First-principles data

rock-salt GaTe (Fm-3m), -2% uniaxial strain along [111]
functional: revTPSS
volume: 24.4 Å3/atom
expt.: unstrained GaTe (C2/m): volume = 29.94 Å³/atom (diffraction)

Pd3In intermetallic (Pm-3m), -0.75% biaxial strain in the (111) plane
functional: LDA
volume: 15.1 Å3/atom

manganese cobalt germanide Mn2CoGe (F-43m), -1% biaxial strain in the (001) plane
functional: PBEsol
mean density of states in a window of roughly ±0.2 eV centred on EF: 0.814 states/eV per atom
mean carrier speed at the Fermi energy: 1.250 10⁵ m/s
degree of spin polarisation around EF: 96.92 %
maximum local spin moment: 2.614 μB
total energy per atom referenced to zero strain: 1.254 meV/atom
mean in-plane normal stress in the tension-positive convention: -1.892 GPa

SnSi3 (P-4m2), at 1 GPa
functional: GFN1-xTB (tight binding)
volume: 23.8 Å3/atom

gold gallium telluride AuGaTe2 (P1), +1% biaxial strain in the (001) plane
functional: r2SCAN+D3(BJ)
distance from Au to its farthest first-shell neighbor: 3.586 angstrom

BaSrSi (F-43m)
functional: PBEsol
remark: without LO-TO splitting
highest-frequency Γ mode without LO–TO splitting: 167 1/cm

ordered Si0.5Ge0.5O2 (Cc), +1.6% biaxial strain in the (001) plane
functional: PBEsol
volume: 16.1 Å3/atom

N2H8AtCl (F-43m)
functional: r2SCAN+D4
hole effective mass mh* harmonically averaged over directions: 1.935 m_e
highest zone-center phonon frequency of the computed cell: 3270 1/cm
NH4At–NH4Cl mixing energy (P-43m endmembers as reference): 27.53 meV/atom

copper silicide Cu3Si4 (I4/mmm)
functional: r2SCAN
formation energy: 0.38 eV/atom

HfS3Se5Sn3 (P3m1)
functional: SCAN
hole effective mass mh* harmonically averaged over directions: 0.581 m_e

Al7N2P4As (R3m), on the lattice of Ga7N2P4As
functional: r2SCAN
avg. NN distance rNN: 2.182 angstrom
average distance from the Al site to the atoms in its nearest-neighbour shell: 2.261 angstrom

Al3As2InSb2 (R3m)
functional: r2SCAN
formation energy: -0.36 eV/atom